DFT results

W2MoSi in Ama2, orthorhombic | r2SCAN+SOC (remark: doubtful) | mean density of states in a window of roughly ±0.2 eV centred on E_F: 0.427 states/eV per atom
NaInTe2 in P-4m2 | PBEsol+D3(BJ) | electron effective mass m*: 0.14 m_e
BeAg2GeTe3Se in P1, triclinic, biaxially strained by +3% in the (001) plane | PBEsol | E_strain: 7.719 meV per atom | mean in-plane stress σ_∥ (positive = tensile): 1.513 GPa
MgLu2Zn in Fm-3m | HSE06 | computed bandgap energy: 0.00 eV
ZrPtSSe3 in Pm, monoclinic | GFN1-xTB (tight binding) (remark: doubtful: it relaxed to a cell whose proportions differ from the given one's by over 8%) | incompressibility: 52 GPa
BaAg2Sn2 in I4/mmm | WC | V/N: 26.3 Å³/atom [measured: volume 26.26 Å³/atom (diffraction)]
Nb2PbC in P63/mmc, hexagonal, at the lattice parameters of Nb2GaC | HSE06 | minimum optical phonon frequency ω_min at the Γ point (imaginary modes negative): 67.48 1/cm
beta-MgAgSb in P4/nmm | WC | E_form: -0.23 eV atom⁻¹
BaPdF6 in Fm-3m | PBEsol | incompressibility: 44 GPa
CsRbTe in F-43m | r2SCAN+rVV10 | V/N: 55.0 Å³/atom
V2CuGa in P4/mmm | PBEsol (remark: without LO-TO splitting) | highest-frequency Γ mode without LO–TO splitting: 298 1/cm
LaYGa2Ge2 in P-3m1, trigonal | rev-vdW-DF2 (remark: doubtful: it includes the strain energy of another functional's geometry) | E_form: -0.70 eV atom⁻¹